Calculated properties

Calculations on CaAs2S4 (R-3m) with HSE06+D3(BJ) yield a mean atomic volume of 20.1 Å³/atom.
With HSE, we obtain for CsKNa2Se2 (P4mm) a mean atomic volume of 31.8 Å³/atom.
With r²SCAN, we obtain for MgSrF2 (R-3m) a mean atomic volume of 19.0 Å³/atom.
Calculations on ordered ZrTa0.5Nb2.5O6 (P1) with GGA-PBEsol yield a mean atomic volume of 13.8 Å³/atom.
With GGA-PBEsol, we obtain for PbMg4Te3Se2 (C2/m) a mean atomic volume of 25.1 Å³/atom.
Experiment gives CuPd (Pm-3m) a volume of 13.34 Å³/atom (diffraction). With HSE, we obtain for CuPd (P3m1) a mean atomic volume of 13.6 Å³/atom.
Calculations on TaWAu8 (Cmmm) with HSE yield a mean atomic volume of 17.2 Å³/atom.
As measured, unstrained CoGa (Pm-3m) has a volume of 11.98 Å³/atom (diffraction). With N12-SX, we obtain for B2 CoGa (Pm-3m) (+1% biaxial strain in the (111) plane) a mean atomic volume of 11.6 Å³/atom.
Calculations on Rh2AgGa3 (P4/mmm) with SevenNet-l3i5 (machine-learned potential) (remark: doubtful: it relaxed to a cell whose proportions differ from the given one's by over 8%) yield a mean atomic volume of 15.5 Å³/atom.
With PET-OMAD-S (machine-learned potential), we obtain for KBaSeI (P4/mmm) a mean atomic volume of 38.0 Å³/atom.
Calculations on TiPd7 (Fm-3m) (-1.5% biaxial strain in the (001) plane) with r²SCAN yield a mean atomic volume of 14.7 Å³/atom.
With GGA-PBEsol, we obtain for BaRhAsO6 (P312) a mean atomic volume of 14.1 Å³/atom.
Measurements on unstrained NbIr3 (Pm-3m) find a volume of 14.75 Å³/atom (diffraction). With r²SCAN, we obtain for Cu3Au-type NbIr3 (+2.25% biaxial strain in the (001) plane) a mean atomic volume of 15.2 Å³/atom.
With SevenNet-l3i5 (machine-learned potential), we obtain for ordered Sn0.25Si0.75 (P3m1) a mean atomic volume of 23.9 Å³/atom.
Experiment gives MoSi2 (I4/mmm) a volume of 13.42 Å³/atom (diffraction). With r²SCAN, we obtain for MoSi2 (P4/mmm) a mean atomic volume of 15.8 Å³/atom.
With HSE, we obtain for Lu2Ti2O7 (C2/m) (+1.5% uniaxial strain along [001]) a mean atomic volume of 14.3 Å³/atom.
Calculations on Cs2SeI4 (I4/mmm) with r²SCAN+D4 yield a mean atomic volume of 51.3 Å³/atom.
As measured, unstrained ZnSiO3 (C2/c) has a volume of 11.05 Å³/atom (diffraction). Calculations on ilmenite-type ZnSiO3 (R-3) (-1.5% uniaxial strain along [1-100]) with MACE-MPA-0 (machine-learned potential) yield a mean atomic volume of 9.3 Å³/atom.
Calculations on Na2Ca2SbBi (P4mm) with r²SCAN yield a mean atomic volume of 35.7 Å³/atom.
With MACE-MPA-0 (machine-learned potential), we obtain for SrMgZnAl (F-43m) (at 1.5 GPa) a mean atomic volume of 22.7 Å³/atom.
With MACE-MPA-0 (machine-learned potential), we obtain for Sr2AgAs (Fm-3m) a mean atomic volume of 29.1 Å³/atom.
Calculations on Ga4PBiSb2 (Pmm2) with GGA-PBEsol yield a mean atomic volume of 26.9 Å³/atom.
Calculations on ordered ScZr0.5Ti0.5Cu4 (I4/mmm) with PET-OMat-S (machine-learned potential) yield a mean atomic volume of 14.8 Å³/atom.
With GGA-PBEsol, we obtain for CdZn2Se3 (P3m1) (at 1.5 GPa) a mean atomic volume of 23.6 Å³/atom.